First-principles data

Formula  Space group  System  Method  Remark  Result  measured
LiPd2In  Fm-3m  -  optB88-vdW  -  volume 16.2 Å³ per atom  -
omega-phase niobium  -  +3% [1-100] uniaxial strain  EAM (force field)  without LO-TO splitting  highest zone-center phonon frequency 142 cm⁻¹  -
ThCr2Si2-type SrCo₂Si₂  -  biaxially strained by -1% in the (001) plane  r²SCAN  -  lattice constant a 3.865 Å; lattice constant c 11.02 Å; density 5.282 g/cm³; mean distance to the nearest neighbour 2.421 Å; shortest distance from Sr to its first shell of neighbours 3.189 Å; longest distance from Sr to its first shell of neighbours 3.364 Å  unstrained SrCo2Si2 (I4/mmm): a = 3.974 Å (powder X-ray diffraction)
SnPb₂SiO₈  C2/m  -  r²SCAN  -  bulk modulus 181 GPa  -
AgAuCuTaTe₄  P222  -  r²SCAN+SOC  doubtful: it includes the strain energy of another functional's geometry  formation energy -0.29 eV per atom  -
Al₂NP  Pmn2₁  biaxially strained by -1% in the (001) plane  r²SCAN  -  computed smallest direct gap 0.701 eV  -
Sr6ZrO8  Fm-3m  -  LDA  -  mean electron effective mass 0.60 electron masses  -
SnZn₃TeSe₃  Pm  -  rSCAN  doubtful: it includes the strain energy of another functional's geometry  formation energy -0.56 eV per atom  -
Pt₂Ag₅  C2/m  -  r²SCAN  -  lowest optical phonon at the zone centre (negative if imaginary) 80.64 cm⁻¹  -
Mg₂HfZr₇Zn₂  I4mm  +3% [001] uniaxial strain  r²SCAN+SOC  -  density of states within about 0.4 eV of the Fermi level 0.826 states/eV per atom; energy relative to the unstrained cell 2.097 meV/atom; uniaxial stress, positive in tension 0.939 GPa  -
Ba2Y2Ag2S4TeSe  Amm2  -  optB86b-vdW  doubtful: it includes the strain energy of another functional's geometry  formation energy -1.65 eV per atom  -
ordered Sn₀.₂₅Si₀.₇₅  P3m1  -3% [0001] uniaxial strain  r²SCAN  -  volume 23.0 Å³ per atom  -